{"compound": "BaAl2Se2Te2", "space_group": "Cccm", "system": "-1% uniaxial strain along [100]", "method": "PBEsol", "volume [Å³ per atom]": 31.2}
{"compound": "TiSn2S3Se3", "space_group": "P3m1", "method": "HSE06+D3(BJ)", "volume [Å³ per atom]": 21.9}
{"compound": "CsNdS2", "space_group": "P63/mmc", "system": "at 2 GPa", "method": "r2SCAN", "volume [Å³ per atom]": 29.8}
{"compound": "NSe2", "space_group": "#204", "method": "LDA", "volume [Å³ per atom]": 20.0}
{"compound": "VRhZn", "space_group": "P4/nmm", "method": "PET-OMAD-S (machine-learned potential)", "volume [Å³ per atom]": 13.2}
{"compound": "Al2InGa4N7", "space_group": "#160", "method": "PET-MAD-S 1.6 (machine-learned potential)", "volume [Å³ per atom]": 9.5}
{"compound": "Al3N2As", "space_group": "#156", "method": "TPSS", "volume [Å³ per atom]": 13.7}
{"compound": "PbAlRe", "space_group": "#107", "method": "PBEsol", "volume [Å³ per atom]": 17.4}
{"compound": "Ca6SeTe5", "space_group": "#12", "method": "PET-OMAD-S (machine-learned potential)", "volume [Å³ per atom]": 30.1}
{"compound": "W2CrV3", "space_group": "#38", "method": "WC", "volume [Å³ per atom]": 13.6}
{"compound": "TaPt2SeS4Te", "space_group": "Cm", "method": "HSE06+D3(BJ)", "volume [Å³ per atom]": 19.4}
{"compound": "AgCaSeCl", "space_group": "#166", "method": "rVV10", "volume [Å³ per atom]": 24.8}
{"compound": "wurtzite SiC", "method": "EDIP (force field)", "volume [Å³ per atom]": 10.4, "observed": "volume 10.34 Å³/atom (diffraction)"}
{"compound": "NbHfO4", "space_group": "#119", "system": "pressurized to 12 GPa", "method": "SCAN", "volume [Å³ per atom]": 12.7}
{"compound": "In5N3As2", "space_group": "R3m", "method": "r2SCAN", "volume [Å³ per atom]": 20.1}
{"compound": "Cs2GeCl5I", "space_group": "I4mm", "method": "N12", "volume [Å³ per atom]": 34.4}